Calculated properties

When LuYAl2O6 (lutetium yttrium aluminum oxide) (Imm2, no. 44) is calculated with DFT (LDA), the theoretical minimum direct band gap is 4.388 eV.
When ZnSe0.5Te0.5 (alloy, F-43m) is measured, the band gap is 2.12 eV. When ordered ZnSe0.5Te0.5 (P3m1, no. 156) is calculated with GW (G0W0 from PBE), the theoretical minimum direct band gap is 1.507 eV.
In the lab, GeO2 (P42/mnm) shows a band gap of 4.68 eV (rutile). We ran hybrid DFT (HSE06) on rutile GeO2 and found that its theoretical minimum direct band gap is 3.182 eV.
We ran revPBE+D3(BJ) on Rb2Te (rubidium telluride) (P6_3/mmc, no. 194) and found that its theoretical minimum direct band gap is 1.659 eV.
We ran HSE06@PBE on ordered LiTa0.5Nb0.5O3 (R3, no. 146) (+1% uniaxial strain parallel to [0001]) and found that its theoretical minimum direct band gap is 5.464 eV.
We ran hybrid DFT (HSE06) on NaSr2SiI (P4mm) and found that its theoretical minimum direct band gap is 0.282 eV.
We ran PBE+rVV10L on KYF2I2 (R3m, no. 160) and found that its theoretical minimum direct band gap is 0.676 eV.
When Na2Zn2O3 (sodium zinc oxide) (P2_1/c, no. 14) (biaxially strained by -3.6% in the (100) plane) is calculated with HSE06@PBE, the theoretical minimum direct band gap is 2.917 eV.
We ran DFT-PBEsol on a two-dimensional (2D) nanosheet of SnPtS4 (tin platinum sulfide) (+2% uniaxial strain along the shortest lattice vector) and found that its theoretical minimum direct band gap is 1.686 eV.
As measured, unstrained LaTaN2O (alloy, Imma) has a band gap of 2.0 eV (optical measurement). When LaTaN2O (Fmmm, no. 69) (uniaxial strain ∥ [010]: +2%, transverse dimensions constant) is calculated with DFT-PBE, the theoretical minimum direct band gap is 0.808 eV.
When unstrained LiMgN (alloy, Fm-3m) is measured, the band gap is 3.3 eV. When orthorhombic LiMgN (biaxially strained by -4.5% in the (100) plane) is calculated with PBE0@PBE, the theoretical minimum direct band gap is 3.958 eV.
Experiment gives unstrained CdIn2Te4 (I-4) a smallest direct gap of 1.25 eV (293 K, unpolarized, optical absorption). We ran PBE0@PBE on CdIn2Te4 (cadmium indium telluride) (I-4, no. 82) (keeping the CdGa2Te4 lattice) and found that its theoretical minimum direct band gap is 1.999 eV.
As measured, K0.5Bi0.5TiO3 (alloy, P4mm) has an optical gap of 3.01 eV (ceramic, direct, UV-visible). When KBiTi2O6 (potassium bismuth titanium oxide) (Fm-3m, no. 225) is calculated with r2SCAN+SOC, the theoretical minimum direct band gap is 1.528 eV.
When K2SbNbO6 (Pm, no. 6) is calculated with PBE0@PBE, the theoretical minimum direct band gap is 4.030 eV.
We ran HSE06@PBE on a two-dimensional (2D) nanosheet of ordered W0.75Mo0.25Se2 and found that its theoretical minimum direct band gap is 2.067 eV.
We ran HSE06@PBE on ordered AlP0.2As0.8 (I-4, no. 82) ((001) in-plane biaxial strain of -4.5%, no out-of-plane cell relaxation) and found that its theoretical minimum direct band gap is 2.184 eV.